BaHfSe<sub>3</sub> (010) surface (Cmcm, orthorhombic), 10.7 Å film by HISS+SOC -> calculated energy gap 1.40 eV
ZrTi3Ta6Si8 (P1) by PBEsol -> calculated energy gap 0.00 eV
Mn3FeB3C (Pm) by PBEsol+DMFT -> calculated energy gap 0.00 eV
CsRbCa<sub>2</sub>Bi<sub>2</sub> (P4mm, tetragonal) by DD-RSH-CAM+SOC -> calculated energy gap 1.36 eV
YSc2InN4 (P2/m) by HSEsol -> calculated energy gap 1.78 eV
hexagonal Pd<sub>2</sub>Si by HSEsol -> calculated energy gap 0.00 eV; vs lab value: band gap 0 eV (a metal, no gap)
V<sub>3</sub>FeN (Cmcm, orthorhombic) by HSE06 -> calculated energy gap 0.00 eV
Hf<sub>4</sub>AuS<sub>8</sub> (001) surface (F-43m, cubic), 15.6 Å film by r²SCAN -> calculated energy gap 0.00 eV
HfIn2 (I41/amd), (001) surface, 6.7 Å film by HSE06 -> calculated energy gap 0.00 eV
HgZn<sub>2</sub>SSe<sub>2</sub> (100) surface (I-4m2, tetragonal), 6.0 Å film by HSE06 -> calculated energy gap 2.07 eV
Pb<sub>2</sub>Sn<sub>2</sub>SeS<sub>2</sub>Te (Amm2, orthorhombic) by r2SCAN+rVV10+SOC -> calculated energy gap 0.00 eV
orthorhombic AgCa2N(001) slab (Cmcm), 9.8 Å thick by HSE06 -> calculated energy gap 0.00 eV
BaFe<sub>2</sub>Se<sub>4</sub> (100) surface (I4/m, tetragonal), 3.8 Å film by PBEsol+DMFT -> calculated energy gap 0.00 eV
NaAg2Cl3 (I4/mmm), (100) surface, 9.7 Å film by HSE06 -> calculated energy gap 3.00 eV
CsRbPdSe<sub>2</sub> (100) surface (Imm2, orthorhombic), 11.5 Å film by r²SCAN -> calculated energy gap 0.16 eV
LiSbSe2 (I41/amd) by r²SCAN -> calculated energy gap 0.00 eV
RuNi<sub>2</sub>Cu<sub>2</sub> (10-11) surface (R-3m, rhombohedral), 4.4 Å film by PBEsol -> calculated energy gap 0.00 eV
GeSc<sub>2</sub>Te<sub>4</sub> (100) surface (I-4m2, tetragonal), 11.6 Å film by HSE06 -> calculated energy gap 1.10 eV
Rb<sub>2</sub>LiVS<sub>4</sub> (Fddd, orthorhombic) by HISS -> calculated energy gap 3.10 eV
BaTiO<sub>3</sub> (010) surface (C2/c, monoclinic), 10.8 Å film by PBEsol -> calculated energy gap 3.80 eV; vs lab value: bulk BaTiO3 (P4mm): band gap 3.2 eV
Sn5STe4 (R-3m), (11-20) surface, 4.4 Å film by r²SCAN -> calculated energy gap 1.09 eV
Ca<sub>5</sub>Mg (110) surface (P4/mmm, tetragonal), 5.6 Å film by PBEsol -> calculated energy gap 0.00 eV
FeCo<sub>3</sub> (11-20) surface (R-3m, rhombohedral), 3.7 Å film by PBEsol+DMFT -> calculated energy gap 0.00 eV
Ta<sub>5</sub>Fe (C2/m, monoclinic) by HSE12s -> calculated energy gap 0.00 eV
BiTeSe<sub>4</sub> (P-1, triclinic), sheet, 2 layers by rVV10 -> calculated energy gap 0.00 eV
ScTaO<sub>4</sub> (P2/m, monoclinic), sheet, 3 layers by TASK -> calculated energy gap 4.69 eV
Ca<sub>3</sub>SO<sub>5</sub> (Imm2, orthorhombic) by PBEsol -> calculated energy gap 1.88 eV
NiCl2 (P63mc) by HISS -> calculated energy gap 5.05 eV; vs lab value: NiCl2 (R-3m): band gap 4.7 eV
Rb<sub>2</sub>LiCrBr<sub>6</sub> (P-3m1, trigonal) by PBEsol+DMFT -> calculated energy gap 1.90 eV
Ba<sub>2</sub>PtAs<sub>2</sub> (010) surface (C2/m, monoclinic), 4.3 Å film by HSE06 -> calculated energy gap 0.79 eV
AgH3NBr (P21/m), (010) surface, 5.9 Å film by HISS -> calculated energy gap 4.34 eV
Mg<sub>2</sub>ZnN<sub>2</sub> (110) surface (I4/mmm, tetragonal), 8.8 Å film by HSE03 -> calculated energy gap 1.62 eV